Computed values

Formula & Space group & System & Theory & Remark & Result & measured \\
\hline
Al$_{6}$PAs$_{5}$ & P3m1, #156 & - & DFT-LDA & without LO-TO splitting & top optical phonon 441 cm⁻¹ & - \\
bcc iron & Im-3m, #229 & - & GGA-PBEsol & - & density of states within about 0.2 eV of the Fermi level 0.962 states/eV per atom; mean Fermi velocity 3.982 10⁵ m/s; spin polarisation near the Fermi level 46.95 %; largest spin moment on one atom 2.241 μB; Drude plasma energy (mean over directions) 6.674 eV; resistivity times mean free path, ρλ (mean over directions) 5.425 10⁻¹⁶ Ω m² & ordered moment = 2.2 μB (bcc, for Fe, 0 K, neutron diffraction), plasma energy = 4.1 eV \\
Pb4SSe3 & Imma & - & PET-OMAD-S (machine-learned potential) & - & shear modulus (Hill average) 22.01 GPa; Young's modulus (Hill average) 57.37 GPa; highest zone-centre vibration of the computed cell 175.9 cm⁻¹; energy relative to the Pmm2 order -0.948 meV/atom & - \\
MoSSe & P6$_{3}$mc, #186 & - & rev-vdW-DF2 & - & calculated band gap 0.65 eV & MoSSe (P3m1): optical gap = 1.78 eV (film, 1 layer, 0 K, photoluminescence of the neutral exciton) \\
calcite-type iron borate & R-3c, #167 & uniaxially strained by +0.8% along [0001] & GGA-PBEsol & not the ground state & net moment 0.92 μB per atom & - \\
HfSc$_{3}$N$_{4}$ & Pm-3m, #221 & uniaxially strained by +3% along [001] & revPBE & - & volume 11.9 Å³ per atom & - \\
GeSi5N8 & Pm & -0.8% biaxial strain in the (001) plane & HSE06@PBE & - & calculated smallest direct gap 5.843 eV & - \\
Cu3Au-type Pt$_{3}$Sn & - & - & GGA-PBEsol & - & volume 16.2 Å³ per atom & volume = 16.00 Å³/atom (diffraction) \\
RuCo$_{2}$IrSi$_{8}$ & R3m, #160 & - & PET-OMat-S (machine-learned potential) & without LO-TO splitting & top optical phonon 352 cm⁻¹ & - \\
Zn$_{6}$SeS$_{2}$Te$_{3}$ & P31m, #157 & - & HSEsol & - & calculated smallest direct gap 1.249 eV & - \\
Mg$_{2}$Zn$_{2}$STe$_{3}$ & Pm, #6 & - & GGA-PBEsol & - & energy of formation -0.63 eV per atom & - \\
Mg2ZnO3 & P-3m1 & -0.5% uniaxial strain along [0001] & GGA-PBEsol & - & calculated smallest direct gap 3.161 eV & - \\
Ga & Cmce & -4.5% biaxial strain in the (001) plane & r²SCAN+D3(BJ) & - & calculated band gap 0.00 eV & unstrained Ga (Cmce): band gap = 0 eV (a metal, no gap) \\
B2 YZn & Pm-3m & - & GGA-PBEsol & - & energy of formation -0.36 eV per atom & formation enthalpy = -89.7 kJ/mol (give or take 0.023, extrapolated from higher temperatures, at 298 K, from the vapour pressure of zinc) \\
FeTeO$_{4}$ & Cmmm, #65 & - & GGA-PBEsol & not the ground state & calculated band gap 0.00 eV & - \\
Zr$_{2}$CrSi$_{6}$ & C222, #21 & same cell size and shape as Ti$_{2}$CrSi$_{6}$ & DFT-LDA & doubtful: the average over energy may be far from the value at the Fermi level itself, and can even change the other way & density of states within about 0.2 eV of the Fermi level 0.327 states/eV per atom & - \\